Simulation summary

formula	space group	system	method	result	measured
BeCu2BrCl3	No. 8	-0.8% biaxial strain in the (010) plane	GGA-PBEsol	energy relative to the unstrained cell 0.442 meV/atom; mean in-plane stress, positive in tension -0.439 GPa	-
Cs3NaAuI2Cl	No. 6	-	GGA-PBEsol	lowest optical phonon at the zone centre (negative if imaginary) 23.64 cm⁻¹; mean electronic relative permittivity 3.047; long-wavelength refractive index (mean over directions) 1.745	-
Cs2SnHgBr6	No. 148	-	vdW-DF	volume 38.4 Å³/atom	-
RbBaSrO6Br	No. 160	-	DD-r2SCANH	calculated band gap 4.49 eV	-
K2ZrBr5I	No. 107	-	PET-MAD-S 1.6 (machine-learned potential)	volume 35.2 Å³/atom	-
β-ZrSi	-	+2% biaxial strain in the (010) plane	HISS	lowest optical phonon at the zone centre (negative if imaginary) 149.4 cm⁻¹	-
2H-SiC	P63mc	+1% uniaxial strain along [11-20]	PET-MAD-S 1.6 (machine-learned potential)	volume 10.4 Å³/atom	unstrained SiC (P63mc): volume 10.34 Å³/atom (diffraction)
NaBe4As3	No. 123	-	r²SCAN	mean electron mass 0.41 m_e	-